Computed values

DFT (LDA) gives ZrAs (space group Fm-3m) a V/N of 19.2 Å³ per atom. Measurements on ZrAs (P63/mmc) find a volume of 20.16 Å³/atom (diffraction).